Crystal; Symmetry; Case; Method; Remark; Result; experiment
BaAg2SnS4; I222; -; BEEF-vdW; -; enthalpy of formation -0.82 eV atom⁻¹; -
bowieite (dirhodium trisulfide); -; on the r2SCAN structure; an optimally tuned hybrid with spin-orbit coupling; -; calculated E_g 0.75 eV; band gap 0.8 eV (orthorhombic, thermal gap)
nickelous oxide; Fm3̄m; -; revPBE+D3; D3 may have made this false; "highest Γ-point phonon frequency including LO-TO splitting 441 cm^-1; ν_LO(Γ) 441 cm^-1"; zone-centre LO phonon 560 cm⁻¹ (298 K, black NiO, infrared)
Fe₂LuO₄; R3̄m; -; HSE06+D3; D3 may have made this false; calculated minimum direct energy gap 1.66 eV; optical gap 0.5 eV (roughly, the onset of charge transfer from Fe²⁺ to Fe³⁺, at an unstated temperature, from optical transmittance, on a single crystal)
CsTi3Bi5; P6/mmm; -; r2SCAN+D3; -; net magnetic moment μ 0.00 μ_B/atom; -
cubic perovskite TlMnCl3; Pm-3m; -; r2SCAN+U+rVV10; -; volume 24.8 Å^3/atom; -
MoSi2-type CuHf₂; -; -; BEEF-vdW, with its ensemble's spread; -; enthalpy of formation -0.16 eV atom⁻¹; -
rock-salt yttrium monosulphide; Fm3̄m; -; HSEsol; -; volume 20.3 Å^3/atom; volume 20.65 Å³/atom (diffraction)
B2 RuZr; -; -; revPBE; -; a 3.284 angstrom; a = 3.253 Å (diffraction)
Li2GeO3; Cmc21; -; r2SCAN meta-GGA; -; highest Γ-point phonon frequency including LO-TO splitting 903 cm^-1; -
CdBi₂S₄; C2/m; -; r2SCAN-L; -; "a 13.170 angstrom; lattice parameter b 3.997 angstrom; cell length c 14.900 angstrom; β angle 115.87 °"; a = 13.12, b = 3.986, c = 14.623 Å (single crystal, 296.2 K, single-crystal X-ray diffraction, on the paper's own axes)
hexagonal WC; P-6m2; -; revTPSS; -; "C33 978 GPa; C44 327 GPa; C66 245 GPa"; C33 972 GPa (single crystal), C44 328 GPa (single crystal)
cubic silicon diphosphate; Pa3̄; -; AM05; -; volume 11.4 Å^3/atom; SiP2O7 (P21/c): volume 11.01 Å³/atom (diffraction)
CoSc₂; I4/mcm; -; vdW-DF3-opt2; -; volume 18.0 Å^3/atom; volume 19.04 Å³/atom (diffraction)
Cu2ZnGeSe4; I-4; -; rVV10; -; calculated E_g 0.00 eV; band gap 1.38 eV (powder, diffuse reflectance)
Mn₃B₄; Immm; -; optB88-vdW; -; net magnetic moment μ 0.30 μ_B/atom; -